1. Co6Ge4Si2Zr (P-6m2, #187): PET-OMat-S (machine-learned potential) bulk modulus K 178 GPa
2. carbon, substitutional B impurity in a sheet, biaxial ε∥ = +3.2%, doping level 1 in 32: DFT-PBEsol work function Φ 5.18 eV
3. SeTeZr (P3m1, #156), ultrathin sheet, 1-layer slab: PBE+D3(BJ) cleaving energy 0.49 J/m^2
4. ordered MgGe0.5Si0.5N2 (I-4, #82), neutral Si vacancy defect, 40-atom supercell, elemental reference states: DFT-PBE (remark: doubtful: it includes the strain energy of another functional's geometry) formation energy 11.32 eV
5. Pb2Se3Sn (P2/m, #10), neutral Se vacancy defect (site 2 of 4), 24-atom supercell, elemental reference states: vdW-DF-C09 (remark: doubtful: it includes the strain energy of another functional's geometry) formation energy 2.26 eV
6. ordered InAs0.5Sb0.5 (Pmn2_1, #31), (100) surface, 6.8 Å thin film: DFT-PBE surface formation energy 0.41 J/m^2
7. C3TaZr2 (I4/mmm, #139), (001) surface, 20.6 Å thin film: DFT-PBEsol average distance from each atom to its closest neighbor 2.227 Å, z_max − z_min of the slab's atomic positions 18.19 Å, minimum nearest-neighbour distance 2.177 Å
8. C5Ta4 (I4/m, #87): optB86b-vdW electronic density of states near the Fermi level (within about 0.2 eV) 0.379 states/eV per atom
9. mercury(II) telluride (P3_221, #154), (10-10) surface, 6.8 Å thin film: DFT-PBE (remark: doubtful) average distance from each atom to its closest neighbor 2.746 Å
10. Mg2Ni3P (R-3m, #166), neutral P vacancy defect, 24-atom supercell, elemental reference states: DFT-PBE formation energy 2.65 eV
11. Co4GeSi3 (R3): DFT-PBEsol a-axis length 6.249 Å, unit cell dimension c 7.704 Å
12. ordered Ga0.5Al0.5N (Cm, #8), neutral Al vacancy defect (site 1 of 3), cell size N_atoms = 36: PBE0@PBE calculated max. energy gap near EF 1.844 eV, calculated energy gap between occupied and unoccupied states 1.107 eV, total spin magnetic moment of the cell 3 Bohr magnetons, largest on-site spin moment 0.234 Bohr magnetons
13. CSi3 (R3m, #160), (11-20) surface, 4.9 Å thin film: DFT-PBEsol average distance from each atom to its closest neighbor 1.979 Å, z_max − z_min of the slab's atomic positions 4.490 Å, minimum nearest-neighbour distance 1.808 Å
14. Li2NaO6Rh3 (C2/m, #12): DFT-PBE mean clamped-ion dielectric constant 7.129, orientationally averaged refractive index in the long-wavelength limit 2.670
15. CN2Nb2W (Amm2, #38), (010) surface, 4.4 Å thin film: DFT-PBEsol work function Φ 4.12 eV
16. CuPt-ordered Ga2PAs (R3m), (11-20) surface, 7.8 Å film: DFT (LDA) surface formation energy 0.87 J/m^2
17. ordered Sc0.75Al0.25N (C2/m, #12): DFT-r2SCAN Voigt–Reuss–Hill shear modulus 160.0 GPa, Young's modulus E in the Hill approximation 386.6 GPa, ν (Hill average) 0.208, polycrystalline P-wave velocity 10.11 km/s, S-wave velocity of the polycrystalline material 6.136 km/s, θD from elastic constants 917.6 K
18. ordered Sc0.4In0.4Al0.1Ga0.1N (Pm, #6): HSE03 calculated band gap 2.75 eV
19. As4In5N (R3m, #160), (11-20) surface, 4.2 Å thin film: DFT-r2SCAN (remark: doubtful: it includes the strain energy of another functional's geometry) surface formation energy 0.36 J/m^2
20. ordered Rb0.5Na0.5HO (Pm, #6), N dopant on an O site (6-fold site), 1 out of 12: DFT-r2SCAN (remark: doubtful: it includes the strain energy of another functional's geometry) substitution energy E_sub 4.71 eV
21. ordered BaTe0.5S0.5 (P4/mmm, #123): optB88-vdW directional harmonic mean hole mass ⟨1/mh*⟩⁻¹ 0.425 mₑ, mixing energy relative to BaS and BaTe in the Fm-3m structure 90.35 meV per atom
22. Al6GaSb7 (I-4m2, #119), neutral Al self-interstitial, cell size N_atoms = 28: PW91 (remark: doubtful) total spin magnetic moment of the cell 0.374 Bohr magnetons, largest on-site spin moment 0.111 Bohr magnetons
23. SrHBr (P4/nmm): PET-OMat-S (machine-learned potential) V/N 22.4 A^3/atom [experiment: volume = 21.99 Å³/atom (diffraction)]
24. ordered W0.5Mo0.5 (Cmmm, #65), (010) surface, 6.7 Å thin film: r2SCAN+rVV10 work function Φ 4.86 eV